Calculated properties

| crystal | symmetry | functional | energy of formation [eV/atom] | lab value |
|---|---|---|---|---|
| DyOCl | R-3m | r²SCAN | -3.48 | DyOCl (P4/nmm): formation enthalpy -986.2 kJ/mol (powder, average of published experimental values) |